Computed values

compound, symmetry, system, functional, remark, result, experiment
Bi2Al4O9, Pbam, "zinc substitutional on bismuth (Zn_Bi), 1 in 4", HSE06 hybrid DFT, -, calculated largest energy gap near the Fermi level 4.038 eV; calculated energy gap between occupied and unoccupied states 0.122 eV; net spin magnetisation per cell 1 Bohr magnetons; maximum site-projected spin moment 0.119 Bohr magnetons, -
ordered InP0.125As0.75Sb0.125, Fmm2, "neutral phosphorus on the arsenic site (P_As) (site 1 of 2), 32-atom cell", HISS, -, calculated largest energy gap near the Fermi level 0.720 eV; calculated energy gap between occupied and unoccupied states 0.720 eV, -
ordered Mg0.5Cd0.5In2O4, C2/m, "neutral oxygen interstitial (O_i), 28-atom cell", rMGGAC, -, calculated largest energy gap near the Fermi level 1.407 eV; calculated energy gap between occupied and unoccupied states 1.407 eV, -
Ca2MnSbO6, P21/m, "cobalt substitutional on manganese (Co_Mn), 1 in 4", HSE12s, not the ground state; doubtful: the cell isn't fully relaxed, calculated largest energy gap near the Fermi level 1.993 eV; calculated energy gap between occupied and unoccupied states 1.993 eV; net spin magnetisation per cell 14 Bohr magnetons; maximum site-projected spin moment 3.608 Bohr magnetons, -
BaBe2ZnB2O6F2, P-3, "neutral zinc on the beryllium site (Zn_Be), 42-atom cell", B3LYP, -, calculated largest energy gap near the Fermi level 7.115 eV; calculated energy gap between occupied and unoccupied states 7.115 eV, -
RbBC4N4 (rubidium tetracyanoborate), I41/a, "germanium substitutional on boron (Ge_B), 1 in 4", r2SCAN+rVV10, doubtful: the cell's symmetry or starting geometry may have kept it from a lower structure, calculated largest energy gap near the Fermi level 4.660 eV; calculated energy gap between occupied and unoccupied states 0.632 eV, -
Sr3VN3, Cmcm, "neutral strontium vacancy (Vac_Sr) (site 1 of 2), 28-atom cell", r2SCAN meta-GGA, -, calculated largest energy gap near the Fermi level 0.491 eV; calculated energy gap between occupied and unoccupied states 0.233 eV, -
BaCu3InS4, Ama2, "germanium substitutional on indium (Ge_In), 1 in 4", DFT (PBEsol), -, calculated largest energy gap near the Fermi level 0.637 eV; calculated energy gap between occupied and unoccupied states 0.000 eV, undoped BaCu3InS4 (Ama2): band gap 2.02 eV (UV-vis diffuse reflectance)